MoW3 (Fm-3m, no. 225) was studied in HISS, where its volume equals 16 Å³/atom. Within PET-MAD-S 1.6 (machine-learned potential), Li2AgAsS4 (I-42m) is found to have an elastic constant C44 of 19.49 GPa, a Poisson's ratio (Hill average) of 0.336, a longitudinal speed of sound in a polycrystal of 4.261 km/s, a transverse speed of sound in a polycrystal of 2.120 km/s and an elastic Debye temperature of 257.3 K. Within r²SCAN, zirconium germanate (ZrGeO4) (I4_1/a, no. 88) (+0.8% biaxial strain in the (100) plane) is found to have a lowest optical phonon at the zone centre (negative if imaginary) of 168.0 cm⁻¹. MoSi2C3 (Imm2, no. 44) was studied in LAK, where its density of states within about 0.2 eV of the Fermi level equals 0.302 states/eV per atom. GaAl3PAs3 (Amm2) (+3% biaxial strain in the (001) plane) was studied in HLE17, where its calculated band gap equals 1.3 eV. Within BEEF-vdW, TiTaNb2 (F-43m) (on the lattice of TiTaW2) is found to have a calculated band gap of 0.0 eV. Within MACE-MPA-0 (machine-learned potential), Ti4CN3 (P2/m) is found to have a volume of 10 Å³/atom. YGaAlAs3 (C2221) was studied in GGA-PBEsol, where its hole mass (harmonic mean over directions) equals 1.037 m_e. Within PET-MAD-S 1.6 (machine-learned potential), molybdenum monocarbide (MoC) (Cmcm, no. 63) is found to have a lowest optical phonon at the zone centre (negative if imaginary) of 134.9 cm⁻¹. Within optPBE-vdW, Sn2Se2S (Pm, no. 6) is found to have a density of states within about 0.4 eV of the Fermi level of 0.471 states/eV per atom and an energy of mixing from Sn2Se3 and Sn2S3 in the R-3m structure of 3.895 meV/atom. Pt2Mo (I4/mmm, no. 139) was studied in GAM, where its resistivity times mean free path, ρλ (along c) equals 28.41 10⁻¹⁶ Ω m². Within GGA-PBEsol, SrSnP2O8 (C2/m) is found to have a volume of 13 Å³/atom. As measured, SrSnP2O8 (C2/c) has a volume of 13.23 Å³/atom (293 K, diffraction). Within PET-MAD-S 1.6 (machine-learned potential), Ag2Cs4PAs (Amm2, no. 38) is found to have a bulk modulus of 18 GPa. Within HSE, BiFeLa3 (R3m, no. 160) (+2% biaxial strain in the (0001) plane, other dimensions held) is found to have a density of states within about 0.2 eV of the Fermi level of 0.683 states/eV per atom, an energy relative to the unstrained cell of 8.991 meV/atom and a mean in-plane stress, positive in tension of 2.269 GPa. Within HSE, LuYTa2O8 (P2) is found to have a mean electron mass of 1.80 m_e. AuSr2 (I4/mmm, no. 139) was studied in HSE (remark: doubtful), where its density of states within about 0.2 eV of the Fermi level equals 0.714 states/eV per atom. Within GGA-PBEsol, 15R-silicon carbide (+1.6% biaxial strain in the (11-20) plane) is found to have a lowest optical phonon at the zone centre (negative if imaginary) of 159.5 cm⁻¹. Within rev-vdW-DF2, PtAgNaF6 (P312, no. 149) (remark: doubtful) is found to have a hole mass (harmonic mean over directions) of 6.460 m_e. Al3Ir (Pm-3n, no. 223) was studied in SevenNet-0 (machine-learned potential), where its volume equals 15 Å³/atom. Within PET-OMat-S (machine-learned potential), ZnCd3STe3 (R3m) is found to have a shear modulus (Hill average) of 15.54 GPa, a Young's modulus (Hill average) of 41.21 GPa, an elastic constant C11 of 63.72 GPa, an elastic constant C12 of 28.47 GPa, an elastic constant C13 of 24.74 GPa and an elastic constant C33 of 72.58 GPa. SnRh3 (Pm-3m, no. 221) was studied in MACE-MPA-0 (machine-learned potential) (remark: without LO-TO splitting), where its top optical phonon equals 194 cm-1. Within GGA-PBEsol, BaTiIrIn (F-43m) is found to have a mean distance to the nearest neighbour of 2.992 Å, a lattice constant a of 6.910 Å and a mean distance from the Ba site to its 8 nearest neighbours of 2.992 Å. galena (PbS) (Fm-3m) was studied in GGA-PBEsol, where its shear modulus (Hill average) equals 32.08 GPa, its Young's modulus (Hill average) equals 81.54 GPa, its elastic constant C11 equals 144.6 GPa, its elastic constant C12 equals 16.74 GPa, its elastic constant C44 equals 19.44 GPa and its highest zone-centre vibration of the computed cell equals 121.2 cm⁻¹. Experiment gives it a shear modulus of 33 GPa (cubic, 293 K, polycrystal average from single-crystal data), a Young's modulus of 83.3 GPa (galena, isotropic mean value for mineral), a C11 of 127 GPa (galena, single crystal, 298 K), a C12 of 29.8 GPa (galena, single crystal, 298 K) and a C44 of 24.8 GPa (galena, single crystal, 298 K). Within PET-OMat-S (machine-learned potential), In2Zn2FePdTi2 (P-4m2, no. 115) is found to have a volume of 16 Å³/atom.